Calculated properties

At the HSE06 hybrid DFT level, KBiHf₂O₆ (space group Amm2) (+2.4% biaxial strain in the (001) plane) shows a calculated electronic band gap of 4.74 eV.

According to RPBE, AlN (space group Fm3̄m) (-4.5% biaxial strain in the (110) plane, other dimensions held) has a calculated electronic band gap of 4.06 eV. In the lab, unstrained AlN (phase not stated) shows a band gap of 6.2 eV (298 K, second group's measurement, ±0.1 eV, optical absorption).

At the r2SCAN meta-GGA level, KLiNb2O6 (space group R3m) (+1.6% biaxial strain in the (0001) plane, other dimensions held) shows a nearest-neighbor distance averaged over all atoms of 1.933 Å, a shortest bond length from O to its first coordination sphere of 1.798 Å and a maximum first-shell bond length around oxygen of 1.842 Å.

According to r2SCAN meta-GGA, Sr₂ZrTiO₆ (space group P4/mmm) (at 4 GPa) has a calculated electronic band gap of 2.32 eV.

According to HSE06@PBE, Si2N2O (space group Cmc21) (-2% biaxial strain in the (001) plane) has a calculated electronic band gap of 6.84 eV.

At the DFT (PBEsol) level, La₂LuAlO₆ (space group R3̄) shows an atomic volume of 12.7 A^3/atom.

According to PBE+D3(BJ), Mo₃WSe₈ (space group Pmm2) has a unit-cell edge length a of 3.276 Å, a unit cell dimension b of 12.72 Å, a c-axis length of 5.675 Å, a density ρ of 7.745 g/cm³, a nearest-neighbor distance averaged over all atoms of 2.527 Å and a shortest bond length from Se to its first coordination sphere of 2.526 Å.

According to DFT (PBEsol), BaSnS₂ (space group R3̄m) (on the lattice of PbSnS2) has a nearest-neighbor distance averaged over all atoms of 2.873 Å and a mean distance d_avg of the 6 nearest atoms from the Ba site of 2.994 Å.

According to EAM (force field), Co₃NiCu₄ (space group C2) (-1% biaxial strain in the (100) plane) has an atomic volume of 11.2 A^3/atom.

At the r2SCAN meta-GGA level, CoPt3Ge4 (space group Pm) (+2.25% biaxial strain in the (001) plane) shows an energy difference ΔE with respect to the unstrained lattice of 12.33 meV per atom and a mean biaxial stress (tension positive) of 5.528 GPa.

At the PBEsol+D3(BJ)-ATM level, SiCO₄ (space group Cmmm) (at 10 GPa) shows an atomic volume of 6.8 A^3/atom.

At the LAK level, Na2AgSn (space group P63/mmc) (+2.25% uniaxial strain along [0001]) shows a calculated electronic band gap of 0.00 eV.

According to PET-OMat-S (machine-learned potential), CaF2-type CoSi₂ (+2% uniaxial strain along [111]) has an energy difference ΔE with respect to the unstrained lattice of 2.937 meV per atom and a uniaxial normal stress (compression negative) of 3.340 GPa.

At the LAK level, Sc2AlN3 (space group C2/m) shows an atomic volume of 10.6 A^3/atom.

At the r2SCAN meta-GGA level, HfSiSe (space group P4/nmm) (+1% biaxial strain in the (001) plane) (remark: doubtful) shows an energy difference ΔE with respect to the unstrained lattice of 2.321 meV per atom.

At the DFT (PBEsol) level, sillimanite (Al₂SiO₅) (+2% uniaxial strain along [001], other dimensions held) (remark: doubtful) shows an energy difference ΔE with respect to the unstrained lattice of 3.297 meV per atom.

According to PET-OMat-S (machine-learned potential), W₂NbSi₆ (space group C2/m) has a modulus of rigidity (Hill average) of 150.2 GPa and a VRH Young's modulus of 359.7 GPa.

According to PET-MAD-S 1.6+D3(BJ) (machine-learned potential), GaSe (space group P6̄m2) has an elastic tensor component C44 of 9.10 GPa. In experiments on it, the C44 is 10.4 GPa (Brillouin scattering by Chiang et al.).

At the DFT (PBEsol) level, CaCrO₄ (space group I4₁/amd) shows an atomic volume of 13.5 A^3/atom. Experimentally, CaCrO4 (I41/amd) has a volume of 13.89 Å³/atom (diffraction).

At the Tersoff (force field) level, CSi₇ (space group Cm) (-0.75% biaxial strain in the (001) plane) shows an atomic volume of 16.9 A^3/atom.

According to PBE+rVV10L, V3Mn (space group Cmmm) (-1.2% uniaxial strain along [001]) has an atomic volume of 12.5 A^3/atom.

At the MACE-MPA-0 (machine-learned potential) level, CdSnS₂ (space group Pmm2) (on the lattice of PbSnS2) shows a lowest optical phonon frequency at Γ (imaginary shown as negative) of -100.3 cm⁻¹.

At the PET-OMAD-S (machine-learned potential) level, GePSe₃ (space group P2₁/c) shows a bulk modulus B0 of 25 GPa.

According to DFT (PBEsol), CaCl2-type VO2 (space group Pnnm) has an atomic volume of 9.6 A^3/atom. Experiment gives VO2 (P21/c) a volume of 9.79 Å³/atom (diffraction).